As2 Ga3 N1 [I4̄m2] / PBEsol / elastic stiffness coefficient c44: 58.58 GPa / Poisson's ratio (Hill): 0.274 / theoretical Vickers hardness (Hv, empirical model): 7.254 GPa / longitudinal wave speed cL in a polycrystal: 5.233 km s⁻¹ / vt (polycrystal): 2.921 km s⁻¹ / Debye temperature from elastic constants: 367.2 K
rocksalt lead sulfide / HSE06 / calculated E_gap: 0.88 eV; vs lab value: band gap = 0.41 eV (direct)
MgGeSe2 [P-6m2] / LDA / N(E) within ~0.2 eV of EF: 0.385 states/eV per atom
tin copper oxide (SnCuO₂) [P4mm] / LDA (remark: doubtful) / N(E) within ~0.2 eV of EF: 0.392 states/eV per atom
Ru3Mo2NiCu2 [C222] / PBEsol / ρ: 10.85 g/cm3 / mean nearest-neighbour (NN) spacing: 2.583 angstrom / lattice constant a: 5.207 angstrom / b: 7.719 angstrom / unit-cell parameter c: 5.185 angstrom / mean distance d_avg of the 12 nearest atoms from the Mo site: 2.642 angstrom
alpha-zirconium monosilicide [Pnma] / PBE / N(E) within ~0.2 eV of EF: 0.265 states/eV per atom
cubic perovskite cesium lead chloride / PBE / ρ: 3.928 g/cm3 / mean nearest-neighbour (NN) spacing: 3.106 angstrom / lattice constant a: 5.736 angstrom / mean distance d_avg of the 2 nearest atoms from the Cl site: 2.868 angstrom; vs lab value: density = 4.168 g/cm³ (cubic perovskite, 323 K, X-ray density), a = 5.599 Å (cubic perovskite, above 47 C)
hafnium zirconium tantalum nitride (Hf₆ZrTaN₈) [Fmm2], +3% biaxial (100) strain at constant perpendicular cell length / MACE-MPA-0 (machine-learned potential) / ΔE vs. the undeformed cell: 38.86 meV/atom / ⟨σ∥⟩ (tension positive): 16.59 GPa
CdSnSeTe [P4/mmm] / PBE / mean atomic volume: 28.0 Å³/atom
Pb3Hf2SnO9 [Pm] / LDA (remark: doubtful: it includes the strain energy of another functional's geometry) / enthalpy of formation: -2.45 eV atom⁻¹
Mo1 Re1 S3 Se1 [P6̄m2] / WC / calculated E_gap: 0.00 eV
tungsten phosphide [P6̄m2], -3% isotropic strain within the (0001) plane / PET-OMat-S (machine-learned potential) (remark: without LO-TO splitting) / highest phonon wavenumber at q = 0 (without LO–TO splitting): 393 cm^-1
L12 PdCu₃ [Pm3̄m] / LDA / mean atomic volume: 11.8 Å³/atom; vs lab value: volume = 12.56 Å³/atom (diffraction)
B1 Hf2 O1 [R3̄m] / PBEsol / ρ: 12.53 g/cm3 / mean nearest-neighbour (NN) spacing: 2.320 angstrom / lattice constant a: 3.315 angstrom / unit-cell parameter c: 16.03 angstrom / mean distance d_avg of the 6 nearest atoms from the B site: 2.306 angstrom
ordered W₀.₅Mo₀.₅S₂, 2D form / PBE / E_vac − E_VBM: 5.81 eV
Al4SbPAs2 [Pm], -2% biaxial strain in the (001) plane / PET-OMat-S (machine-learned potential) (remark: without LO-TO splitting) / highest phonon wavenumber at q = 0 (without LO–TO splitting): 398 cm^-1
O1 Pb2 S1 [P4̄m2] / rev-vdW-DF2 / mean atomic volume: 22.7 Å³/atom
SnPbSSe [P3m1] / LDA / calculated E_gap: 0.00 eV
Sc2In3AlN6 [Fmmm] / PBE / calculated minimum direct band gap: 1.036 eV
cesium copper selenide (CsCu₄Se₃) [P4/mmm] / RPBE / density of states at the Fermi level: 0.375 states/eV per atom
aluminum antimonide / optB86b-vdW / mean atomic volume: 29.8 Å³/atom; vs lab value: volume = 28.86 Å³/atom (diffraction)
manganese platinum silicide (Mn₂Pt₃Si₂) [Pbam] / PBE / mean atomic volume: 15.2 Å³/atom
BiAs3Se2Te4 [Imm2] / PBEsol / N(E) within ~0.2 eV of EF: 0.560 states/eV per atom
ytterbium silicide (YbSi) [Cmcm] / PBE / lattice constant a: 4.506 angstrom / b: 10.66 angstrom / unit-cell parameter c: 3.877 angstrom / ρ: 7.173 g/cm3 / mean nearest-neighbour (NN) spacing: 2.751 angstrom / shortest Yb nearest-neighbour distance: 3.064 angstrom; vs lab value: a = 4.19, c = 3.77 Å (on the paper's own axes), density = 8.169 g/cm³ (X-ray)